polar orthorhombic (Pca21) Hf0.5Zr0.5O2 with Y on 12.5% of the cation sites and Ta on 12.5% of the cation sites (0 GPa, Hf12Zr12Y4Ta4O64 quasirandom supercell, single configuration, single domain, 1-axis on the long axis, 3-axis on the polarization vector as defined from cubic fluorite) was studied in r²SCAN+rVV10 (remark: not checked against measurements), where its C11 equals 356 GPa, its C22 equals 385 GPa, its C33 equals 366 GPa, its C23 equals 125 GPa, its C13 equals 104 GPa and its C12 equals 140 GPa. the reaction NH3* → NH2* + H* on Al/Ni-terminated NiAl(110) was studied in RPBE//rev-vdW-DF2 (remark: not checked against measurements), where its ΔrE for separately adsorbed species equals 0.32 eV. The reaction P=O + HF → P(F)-OH of one molecule with one P=O bond in P2O5-SiO2 glass with an atomic ratio Si:P of 8:1 (model composition Si32P4O74) (mean of representative bonds, n = 3) was studied in rev-vdW-DF2 on r²SCAN+rVV10 geometries (remark: barely checked against measurements; the glass is a bond-switching model; probably about 0.2 eV too low, to judge by coupled cluster on molecules), where its TS energy (relative to the isolated molecule and bare glass) equals 0.56 eV and its reaction barrier measured from the molecule's most stable state beside the bond equals 1.16 eV. Within r2SCAN, a Ga atom (bonded to 4 O; 3.24 Å from the defect) at an O vacancy (charge +2; the missing O was bonded to 2 In and 2 Zn; nearest metals Zn at 2.3 Å, In at 2.4 Å, Zn at 2.5 Å, In at 2.6 Å and Zn at 3.0 Å) in amorphous 5:1:6 indium-gallium-zinc oxide (remark: not checked against measurements; a learned potential made the glass; without the cell's charged background, about 0.2 eV higher per unit of positive charge; with the core hole its sign may differ) is found to have an initial-state ΔBE(Ga 1s) vs. the Ga mean in the defect-free film of 0.23 eV and an initial-state ΔBE(Ga 1s) vs. the same atom without the defect of 0.22 eV. Within a mean-field microkinetic model on r²SCAN+rVV10//rev-vdW-DF2 (worse than guessing on published processes), thermal ALD of Ni2Si on Ni-terminated δ-Ni2Si(100) (axes b < a < c) from Ni(dmap)2, then SiCl4, then H2 (doses: 10 Pa for 2 s then 100 Pa for 10 s then 100 Pa for 10 s, with 5 s purges, dmap: 1-dimethylamino-2-propoxide) (remark: this model missed its lab check; growth from the precursor alone may be false; the model has no sink for the precursor's carbon, so any that stays limits growth; the window has gaps; a dose's limit may be the assumed depth at some temperatures) is found to have a lower bound of the atomic layer deposition temperature window, scanned over 50–400 °C of 150 °C. Within r²SCAN with HSE06 band edges, Re on Zr's site in monoclinic ZrO2 (P21/c) is found to have a zero-phonon energy for hole capture at a centre of charge 0 of 3.05 eV, a Franck–Condon shift for hole capture at charge 0 of 1.26 eV, a mean energy of the phonons coupled to hole capture by a centre of charge 0 of 52 meV, a lower limit of the Huang-Rhys parameter for hole capture at q = 0 of 24.3, a classical energy barrier for hole capture by multiphonon emission at charge 0 of 0.63 eV and a luminescence band width at 300 K for capture of a hole by the defect with charge 0 of 0.69 eV. Within r²SCAN+rVV10, H2 adsorbed on a full inhibitor layer of methanethiol (bound by MeSH → CH3S* + ½ H2; 6.1 per nm²) on bare Cu(111) surface (1.48 nm² periodic slab model) is found to have a closest H···H contact between the adsorbed molecule and the surface of 2.48 Å and a Bader net charge of the adsorbate of 0.00 e. Within r²SCAN+rVV10, the reaction [C4H8O]* + Mo(CO)6 → [C4H8O]Mo(CO)5* + CO at a full inhibitor layer of butanal (bound by butanal → C4H8O*; 0.9 per nm²) on amorphous Si3N4 surface with 4.3 NH2 nm⁻² and 4.3 NH nm⁻² (1.16 nm² periodic slab model) (remark: not checked against measurements; a higher saddle may lie on the way; from a constrained structure, not a true saddle; its edge-sharing tetrahedra may be unusually reactive; one patch of a glass that a learned potential made; the slab has a lower form) is found to have a transition-state energy relative to the separated reactants of 1.90 eV and a ΔE‡ (from the adsorbed state) of 2.49 eV. the formation of the IrO⁺/O⁻ ion pair in electron collisions with free IrO2 molecules was studied in PBE0-D3(BJ)//ωB97X-D3(BJ) (remark: not checked against measurements; includes a large, rough spin-orbit shift), where its minimum energy thermochemically required for the reaction at 0 K equals 13.19 eV. Within RPBE//rev-vdW-DF2, sigma-AlNb2 is found to have a ΔfH at T = 298 K within the harmonic approximation of -0.297 eV per atom. Within ωB97X-D3(BJ), the gas-phase formation of SiCl3OCHO and HCl from SiCl4 and HCOOH by protonolysis is found to have a ΔS_rxn at 298 K and 1 bar of -4.7 J/(mol K) and a ZPE contribution to the enthalpy of reaction of -11.1 kJ mol⁻¹. Within transition-state theory with Eckart tunneling on PBE0-D3(BJ)//ωB97X-D3(BJ), the gas-phase ligand exchange AlCl3 + SiH2I2 → AlCl2I + SiH2ClI (remark: not checked against measurements) is found to have a log₁₀ of the second-order rate constant (cm³ molecule⁻¹ s⁻¹) in the infinite-pressure limit at 100 °C of -18.6, a log₁₀ of the second-order rate constant (cm³ molecule⁻¹ s⁻¹) in the infinite-pressure limit at 200 °C of -17.9, a log₁₀ of the second-order rate constant (cm³ molecule⁻¹ s⁻¹) in the infinite-pressure limit at 300 °C of -17.3 and a log₁₀ of the second-order rate constant (cm³ molecule⁻¹ s⁻¹) in the infinite-pressure limit at 400 °C of -16.9. Within PBEsol, Gd,Ce-codoped polar orthorhombic (Pca2_1) Hf0.5Zr0.5O2 with Gd on 6.25% and Ce on 3.12% of the cation sites and compensating vacancies on 1.56% of the O sites (zero external stress, random alloy modelled by one Zr15Hf14Gd2CeO63 SQS) (remark: not checked against measurements) is found to have an a-axis lattice constant of 5.263 Å, a lattice parameter b of 5.068 Å and a unit-cell dimension along the c axis of 5.101 Å. A Si dangling bond (backed by three Si, a centre of the Pb family) near the interface of SiO2 on Si(001) (depth in Si = 1.0 Å, relative to interface 1) was studied in r2SCAN (remark: one site in one model; shallow levels aren't counted), where its charge state of lowest formation energy with EF at the silicon valence band edge equals 0.00 e and its stable charge state at the Si CBM equals -1 e. Within ωB97X-D3(BJ), gaseous CrOCl4⁻ (doublet, anion of: tetrachlorooxochromium) is found to have a Hirshfeld charge on Cr of 0.51 e, a Hirshfeld charge on O of -0.23 e, a Hirshfeld net atomic charge on each chlorine of -0.32 e, a Hirshfeld spin on Cr of 1.15, a Hirshfeld spin on O of -0.18 and a Hirshfeld ρs per Cl atom of 0.01. Within r²SCAN+rVV10, the reaction HBr(g) → HBr(surface, split or whole) on restructured bare (001) surface of monoclinic HfO2 following uptake of 11.4 HBr per nm² (in-plane supercell area: 1.05 nm2) (remark: not checked against measurements; a rebuilt layer, which a real surface needn't reach) is found to have a mean ΔE_rxn from zero up to this coverage of -1.23 eV and an average reaction energy from 8.5 per nm² to this coverage of -0.56 eV. A Cl atom (in BCl2; bonded to B; Cl-B 1.84 Å) of reacted BCl3 (split into BCl2 (on O) and Cl (on Al)) on am-Al2O3 with a surface F concentration of 7.2 at./nm² (adsorbate coverage of 0.90 per nm²) was studied in r²SCAN ΔSCF on r²SCAN+rVV10 geometries (remark: its lab check passed, but had no case like this; one small patch, and a learned potential made the glass; the surface is metastable, as it has a lower form; other products may be lower), where its Cl 2p3/2 BE (vs. E_vac of the adsorbate-free surface, one-point calibration to experiment) equals 206.03 eV. Within ωB97X-D3(BJ), gaseous RhCp(CO)(CNMe)⁻ (doublet, anion of: carbonyl(cyclopentadienyl)(methyl isocyanide)rhodium) is found to have a Hirshfeld spin population of the CO ligand of 0.01 and a Hirshfeld spin population on the methyl isocyanide ligand of 0.57. Within r2SCAN, an O atom (bonded to 1 In, 1 Ga and 1 Zn; 2.93 Å from the defect) at an O vacancy (charge 0; the missing O was bonded to 3 In and 1 Zn; nearest metals In at 1.3 Å, In at 2.1 Å, Zn at 2.2 Å, In at 2.9 Å and Ga at 3.0 Å) in InGaZnO4 in the amorphous state (remark: not checked against measurements; a learned potential made the glass; with the core hole its sign may differ) is found to have an initial-state ΔBE(O 1s) vs. the O mean in the defect-free film of 0.29 eV and an initial-state ΔBE(O 1s) vs. the same atom without the defect of 0.27 eV. gaseous Co(SiCl3)(CO)2 (name: dicarbonyl(trichlorosilyl)cobalt) was studied in B2GP-PLYP-D3(BJ)//ωB97X-D3(BJ) (remark: not checked against measurements; spin-contaminated), where its VDE (anion) equals 3.04 eV. the gas-phase oxidative addition IrCl(CO)3 + H2 → IrH2Cl(CO)3 was studied in ωB97X-D3(BJ), where its q_Hirshfeld(Ir) in the first reactant equals 0.00 e, its hydrogen-hydrogen internuclear separation in the reacting bond of the second reactant equals 0.76 Å and its Mayer bond order (MBO) of the second reactant's reacting H–H bond equals 1.00. One CH4 molecule in hydrogenated amorphous silicon nitride (a-SiN:H, 20 at.% H, Si44N62H26 supercell) (lowest-energy site in one cell, centered 1.91 Å from the nearest atom of the pristine glass, shortest H–H contact 1.91 Å) was studied in rev-vdW-DF2 on r²SCAN+rVV10 geometries (remark: not checked against measurements; the glass is a bond-switching model), where its energy of solution from the gas phase (negative if energetically favourable) equals 0.64 eV. Within HSE06 on r²SCAN+rVV10 geometries, wurtzite GaN with Sc on 16.7% of the cation sites, with the dopants confined to every second basal plane (stress-free, Ga40Sc8N48 cell, uniform polarization reversal through the layered hexagonal structure) is found to have a calculated band gap Eg (at the transition state) of 2.45 eV. AlCl3 adsorbed on a full inhibitor layer of aniline (bound by aniline → C6H6N* + ½ H2; 2.0 per nm²), less one molecule per cell, on bare W(110) (1.48 nm² cell) was studied in transition-state theory on rev-vdW-DF2//r²SCAN+rVV10 (remark: not checked against measurements; with estimated vibrations), where its activation energy for molecular desorption from the Arrhenius equation at 250 °C equals 2.71 eV, its log10 k_des (k_des in s⁻¹) for desorption of the intact molecule at 150 °C equals -15.6, its log10 k_des (k_des in s⁻¹) for desorption of the intact molecule at 250 °C equals -9.4 and its log10 k_des (k_des in s⁻¹) for desorption of the intact molecule at 350 °C equals -5.2. A Bi-for-Si substitution in low quartz (silicon dioxide) (total magnetization (μB): 0 for q = +1, 1 for q = 0) was studied in r2SCAN (remark: such energies were too low in their lab check), where its photon energy of vertical emission on electron capture at charge +1, if radiative equals 4.25 eV, its vertical photoionisation energy for electron release from charge state 0 equals 6.51 eV, its vertical transition energy for radiative hole capture, initial charge state 0 equals 0.10 eV and its vertical valence-band-to-defect transition energy, initial charge +1 equals 2.36 eV. the protolytic equilibrium [TaO(C2H4NO2)(OH)2(H2O)] ⇌ [TaO(C2H4NO2)(OH)3]⁻ + H⁺ in aqueous medium (ligand, in any protonation state: glycinate) was studied in ωB97M-V/SMD//B3LYP-D4 with no outer waters and a literature proton hydration energy (remark: this method missed its lab check; the method's mean absolute error on like measurements is 4.1 log units), where its acidity constant pK_a at 25 °C equals 4.1 and its standard free energy of reaction (ΔG°_r, 25 °C) equals 23.3 kJ mol⁻¹. An O atom (bonded to 1 Ga at 1.83 Å and 1 Hf at 1.94 Å with an angle of 161°; 1.0 Å into the amorphous HfO2 from the interface at the Ga face (0001) of GaN) in a stack of HfO2/GaN(0001) stack was studied in PBEsol ΔSCF on HSE06 geometries (remark: atoms' shifts narrowly missed their lab check; one small model of the interface), where its O 1s core-level shift with respect to the mean binding energy in the a-HfO2 interior equals -0.62 eV, its ΔEB(O 1s, initial state) relative to the amorphous HfO2 interior mean equals -0.49 eV and its O 1s final-state shift vs. the mean BE inside the a-HfO2 layer equals -0.13 eV. Heusler Pt2ScSn (at the r2SCAN equilibrium geometry) was studied in HSE06 + Boltzmann transport with a constant mean free path (remark: the same calculation in r2SCAN missed its lab check; the lattice has imaginary phonons at 295 K in one or more functionals), where its apparent carrier concentration from the magnitude of the mean Hall coefficient at 295 K equals 14.6 ×10²² cm⁻³ and its ratio of Hall mobility to mean free path (in nm) at 295 K equals 0.385 cm² V⁻¹ s⁻¹. Within DLPNO-CCSD(T)/CBS//B3LYP-D4 plus ωB97M-V/SMD solvation with no outer waters, [SiO2(OH)2]²⁻ + C6H6O2 ⇌ [SiO(C6H4O2)(OH)2]²⁻ + H2O in water (ligand, in any protonation state: catecholate) (remark: not checked against measurements, and ωB97M-V/SMD's mean absolute error on binding constants is 8.1 log units) is found to have a log Keq at 25 °C of 8.4. Within r2SCAN, orthorhombic cupric sulfide (c > b > a) is found to have a cell parameter a of 3.756 Å, a b of 6.556 Å and a length of lattice vector c of 16.316 Å. Experimentally, CuS (Cmcm) has a = 3.763, b = 6.568, c = 16.225 Å (8 K, diffraction, on the paper's own axes). Within HSE06 on r²SCAN geometries, a Zn atom (neighbours O at 1.92, 1.97, 2.00 and 2.05 Å; H at 1.73 Å; nearest metal In at 2.93 Å; 1.73 Å from the defect) at interstitial H (charge 0; as H on metal; nearest metals Zn at 1.7 Å, In at 1.9 Å, In at 2.8 Å, Zn at 2.9 Å and Zn at 3.0 Å) in amorphous 3:1:2 indium-gallium-zinc oxide (remark: a learned potential made the glass; the structure isn't a minimum in HSE06; this form is never the stable one in HSE06) is found to have a s-orbital spin population in the atom's PAW sphere of -0.016 electrons, a p-orbital spin population in the atom's PAW sphere of -0.011 electrons and a local d spin magnetization in the PAW sphere of 0.083 electrons. Within r²SCAN+rVV10, SiMe3(NEt2) adsorbed on Si(100)-(2×1), with one OH and one H on each dimer, and every OH on the same side of the row (coverage 0.85 per nm², intact) (remark: not checked against measurements) is found to have an adsorption energy, negative when adsorption is favourable of -0.84 eV.